Compound & Space group & Case & Functional & Theoretical band gap [eV] & expt. \\
\hline
VHfCN & P4/mmm, No. 123 & - & PBE & 0.00 & - \\
anhydrous lithium hydroxide & P4/nmm, No. 129 & - & HSE06@PBE & 6.15 & - \\
xenotime YPO4 & I41/amd & - & r2SCAN & 6.59 & optical gap 8.55 eV (powder, 7 K, exciton peak in VUV luminescence excitation spectrum) \\
CdCl2-type nickel dichloride & R-3m, No. 166 & at 1.5 GPa & PBEsol & 0.81 & NiCl2 (R-3m) at ambient pressure: band gap 4.7 eV (single crystal, 100 K, photoconductivity) \\